Calculated properties

[DFT (PBEsol)] Nb6MoOs [Pmmm, orthorhombic]: density of states within about 0.2 eV of the Fermi energy = 0.637 states/eV per atom
[PBEsol+DMFT] FeCoAl [I4mm], on the lattice of FeCoGa: maximum long-time d-shell magnetic moment in the paramagnetic phase = 1.601 Bohr magnetons, largest unscreened (instantaneous) d-shell local moment = 2.201 Bohr magnetons
[DFT (r2SCAN)] MgTaO3 [Cmcm]: density of states within about 0.2 eV of the Fermi energy = 0.136 states/eV per atom
[DFT (r2SCAN)] CoCu5 [P2/m, monoclinic], using the AlCu5 cell parameters: polycrystalline longitudinal elastic wave velocity v_l = 4.721 km s⁻¹, aggregate shear-wave velocity V_S = 2.321 km s⁻¹, elastic Debye temperature θ_D = 339.6 K
[DFT (r2SCAN)] InAl2 [P-3m1, trigonal], under biaxial strain of -1% in the (0001) plane: ε_⊥ (normal to the (0001) plane) = 0.700 %
[GW (G₀W₀@PBE)] rock-salt RbF [Fm-3m], -1% uniaxial strain along [001]: calculated minimum direct band gap = 9.193 eV; vs experiment: unstrained RbF (Fm-3m): band gap = 10.4 eV
[DFT (r2SCAN)] YInOS2 [P4/nmm]: elastic stiffness constant C33 = 146.9 GPa, elastic stiffness constant C44 = 21.73 GPa, ν_H = 0.309, polycrystalline longitudinal elastic wave velocity v_l = 5.231 km s⁻¹, aggregate shear-wave velocity V_S = 2.748 km s⁻¹, elastic Debye temperature θ_D = 341.1 K
[r2SCAN+rVV10] PtSe2 [P63/mmc]: formation energy from the elements = 0.01 eV atom⁻¹
[DFT (PBEsol)] Cd3Zn2S3Te2 [I-4m2]: electron effective mass = 0.08 mₑ
[DFT (r2SCAN)] Mg2SnSe4 [Fd-3m], +1.6% biaxial strain in the (001) plane: volume per atom = 25.0 Å^3/atom
[SevenNet-0 (machine-learned potential)] MgCd2Zn2O5 [P1, triclinic], under biaxial strain of -2% in the (001) plane: energy relative to the unstrained structure = 3.159 meV/atom, mean in-plane stress σ_∥ (positive = tensile) = -1.820 GPa
[DFT (r2SCAN)] Mg2Ga [C2/m, monoclinic]: volume per atom = 20.1 Å^3/atom; vs experiment: Mg2Ga (P-62c): volume = 20.15 Å³/atom (diffraction)
[mTASK] Hf7Si [I4/mmm, tetragonal]: optical reflectivity at a wavelength of 589 nm = 55.50 %, refractive index n (λ = 589 nm) = 2.753, extinction coefficient k at 589 nm = 3.266, refractive index n (λ = 193 nm) = 1.732, extinction coefficient k at 193 nm = 2.521
[DFT (PBEsol)] BaZrN2 [I-42d, tetragonal] (remark: without LO-TO splitting): highest optical phonon frequency at Γ = 775 cm-1
[MACE-MPA-0 (machine-learned potential)] Ag3AuZn2O8 [P-1, triclinic]: volume per atom = 12.3 Å^3/atom
[DFT (PBEsol)] Mo2CoPt2CuAl2 [P-4m2]: volume per atom = 14.1 Å^3/atom
[r2SCAN+D3(BJ)] V2MoTe6 [C2/m, monoclinic] (remark: doubtful): density of states within about 0.2 eV of the Fermi energy = 0.348 states/eV per atom
[MS2] Fe2Pt7 [P-31m], +1% uniaxial strain along [0001]: net magnetic moment μ = 0.97 μ_B/atom
[PBE0] Rb2CsNbO4 [I-42m]: calculated minimum direct band gap = 5.592 eV
[DFT (PBEsol)] Pb3O4 (lead(II,IV) oxide) [Pbam, orthorhombic], under biaxial strain of +0.5% in the (001) plane: electron effective mass = 0.56 mₑ
[hybrid DFT (HSE06)] SnGeSeTe [R3m]: formation energy from the elements = -0.22 eV atom⁻¹
[DFT (r2SCAN)] KHgCl3 [Pm-3m, cubic]: formation energy from the elements = -1.33 eV atom⁻¹; vs experiment: KHgCl3 (phase not stated): formation enthalpy = -671.1 kJ/mol
[DFT (r2SCAN)] Mg2SbN3 [C2/c, monoclinic]: elastic Debye temperature θ_D = 560.6 K
[DFT (r2SCAN)] Ti2ZnGa [P4/mmm, tetragonal]: volume per atom = 15.3 Å^3/atom